We ran DFT (PBEsol) on Zr2GaC (R-3m) (remark: without LO-TO splitting) and found that its highest zone-center phonon frequency is 575 cm-1.

We ran MACE-MPA-0 (machine-learned potential) on IrRhZnGa (#216) (-1.5% biaxial strain parallel to (110)) (remark: without LO-TO splitting) and found that its highest zone-center phonon frequency is 216 cm-1.

When La₄Te₃SeS₃ (#5) is calculated with DFT (PBEsol) (remark: without LO-TO splitting), the highest zone-center phonon frequency is 286 cm-1.

When zinc-blende SiGe (F-43m) (+2.4% uniaxial strain along [001]) is calculated with DFT (r2SCAN) (remark: without LO-TO splitting), the highest zone-center phonon frequency is 411 cm-1. Measurements on Si0.5Ge0.5 (diamond-type random alloy, Fd-3m) find a highest zone-centre phonon of 490 cm⁻¹ (film, 300 K, Raman scattering).